DFT results

Within r2SCAN, monoclinic Sc8Zn2In (C2/m) is found to have a states at the Fermi level of 0.80 per eV per atom. Ni3Si (Pmmn) was studied in r2SCAN, where its interband ε2 (3 eV) equals 8.6 and its interband ε2 (5 eV) equals 8.7. LaO (P63/m) was studied in r2SCAN+rVV10, where its electrons per atom (filled shells, La 5d) equals 1.5, its band centre from the Fermi level (filled shells, La 5d) equals -3.39 eV, its electrons per atom (filled shells, La 4f) equals 0.2, its band centre from the Fermi level (filled shells, La 4f) equals -3.86 eV, its electrons per atom (filled shells, O 2p) equals 4.7 and its band centre from the Fermi level (filled shells, O 2p) equals -5.03 eV. Experimentally, MgF2 (P42/mnm) has a bulk modulus of 101.9 GPa (adiabatic). tetragonal MgF2 (I4_1/amd) was studied in r2SCAN, where its bulk modulus equals 80 GPa. Within r2SCAN+U, cubic Sr4Nb3MoO12 (Im-3m) is found to have a shear modulus of 85.5 GPa, a Young's modulus of 221 GPa, a Poisson ratio of 0.29, a density of 5.76 g/cm³, a hydrostatic bulk modulus of 179 GPa and a universal anisotropy index of 0.43. Au4Ga3 (I4/mmm) was studied in r2SCAN, where its mean Bader charge (Au) equals -0.49 e and its mean Bader charge (Ga) equals 0.65 e. Within r2SCAN, tetragonal MnNi5Sb (P4/mmm) is found to have a formation energy of -0.1 eV per atom. Experimentally, La2O2S (P-3m1) has a refractive index of 2.21 and an electronic permittivity of 4.67. hexagonal La2O2S was studied in r2SCAN shifted to the HSE06 gap, where its refractive index at long wavelengths equals 2.15, its electronic permittivity equals 4.64, its refractive index at 589 nm equals 2.22, its birefringence at long wavelengths equals 0.017, its birefringence at 589 nm equals 0.019 and its Abbe number equals 27. PdAl7 (Cmcm) was studied in r2SCAN, where its unscreened plasma energy of free electrons equals 7.17 eV, its least unscreened plasma energy over polarisations equals 6.99 eV, its lowest plasmon equals 16.52 eV, its plasmonic quality −ε1/ε2 at 633 nm equals 1.7, its sunlight absorbed by an opaque piece equals 14 % and its daylight through a 10 nm film equals 10 %. C18H17N3O2 (P-1) was studied in r2SCAN+rVV10, where its nearest neighbours (C–H) equals 1.08 Å, its nearest neighbours (O–N) equals 1.23 Å, its nearest neighbours (C–N) equals 1.28 Å and its nearest neighbours (C–C) equals 1.38 Å. Within r2SCAN, tetragonal NbPt6Cu (P4/mmm) is found to have an absorption of a small sphere in water (400 to 700 nm) of 8.6 μm²/μm³ and an absorption of a small sphere in water (700 to 1350 nm) of 2.9 μm²/μm³. MgAg2Sb (P4/mmm) was studied in r2SCAN, where its interband ε2 (0.5 eV) equals 1.6, its interband ε2 (0.75 eV) equals 4.7, its interband ε2 (1 eV) equals 7.9, its interband ε2 (1.25 eV) equals 13, its interband ε2 (1.5 eV) equals 16 and its interband ε2 (2 eV) equals 28. Within r2SCAN+rVV10, orthorhombic UI2Cl (Cmcm) is found to have a band centre from the valence band top (filled shells, Cl 3p) of -4.86 eV. orthorhombic Ba4Ag3Ga (Pmm2) was studied in r2SCAN, where its electrons per atom (filled shells, Ga 4p) equals 3.0 and its band centre from the Fermi level (filled shells, Ga 4p) equals -1.14 eV. The 99Ru Mössbauer spectrum of PaRuPt2 (P4/mmm) was studied in r2SCAN, where its isomer shift against Ru metal (Ru) equals -0.38 mm/s, its quadrupole coupling (Ru) equals -0.48 mm/s, its field gradient Vzz (Ru) equals -6.15 ×10²¹ V/m² and its field gradient's asymmetry (Ru) equals 0.00. Within r2SCAN+rVV10, triclinic C28H18Eu2N4O16S2 (P-1) is found to have a plasma frequency of 0.23 eV, a rms Fermi velocity of 0.40 ×10⁵ m/s, a resistivity times mean free path of 452 ×10⁻¹⁶ Ω m², a lowest plasma frequency of 0.03 eV, a highest plasma frequency of 0.39 eV and a resistivity times mean free path along best axis of 156 ×10⁻¹⁶ Ω m². ScRuRhGe (F-43m) was studied in r2SCAN, where its absorption of a small sphere in water (400 to 700 nm) equals 11 μm²/μm³ and its absorption of a small sphere in water (700 to 1350 nm) equals 3.3 μm²/μm³. cubic Rb2CdPuO6 (Fm-3m) was studied in r2SCAN, where its interband ε2 (0.5 eV) equals 5.1, its interband ε2 (0.75 eV) equals 6.5, its interband ε2 (1 eV) equals 1.1, its interband ε2 (1.25 eV) equals 0.08, its interband ε2 (1.5 eV) equals 0.31 and its interband ε2 (2 eV) equals 0.44. Within r2SCAN+rVV10, La5PS4 (I4/mmm) is found to have a colour CIELAB (L*) of 47, a colour CIELAB (a*) of 14, a colour CIELAB (b*) of -9 and a colour CIELAB (C*) of 17. hexagonal YZn2Ga (P6_3/mmc) was studied in r2SCAN, where its unscreened plasma energy of free electrons equals 3.07 eV, its least unscreened plasma energy over polarisations equals 2.99 eV, its lowest plasmon equals 13.54 eV, its sunlight absorbed by an opaque piece equals 41 %, its daylight through a 10 nm film equals 12 % and its width of hyperbolic range equals 0.00 eV. tetragonal FeRuO4 (I4_1md) was studied in r2SCAN+U, where its hole mass (in the ab plane) equals 1.4 m_e and its hole mass (along c) equals 1.8 m_e. Within r2SCAN+rVV10, rhombohedral TlScTe2 (R-3m) is found to have a field gradient Vzz (Tl) of -4.71 ×10²¹ V/m², a field gradient's asymmetry (Tl) of 0.00, a field gradient Vzz (Sc) of -0.42 ×10²¹ V/m², a field gradient's asymmetry (Sc) of 0.00, a quadrupole coupling size (Sc) of 2.24 MHz and a highest NQR line (Sc) of 0.479 MHz. Within r2SCAN+U, CuV5O12 (C2) is found to have a hole mass (at 3° from a) of 15 m_e, a hole mass (along b) of 19 m_e and a hole mass (at 3° from the normal to the ab plane) of 40 m_e. hexagonal Y3NiIn3Ge2 (P-62m) was studied in r2SCAN, where its mean Bader basin volume (Y) equals 16.7 Å³, its mean Bader basin volume (Ni) equals 18.0 Å³, its mean Bader basin volume (In) equals 23.5 Å³ and its mean Bader basin volume (Ge) equals 28.0 Å³.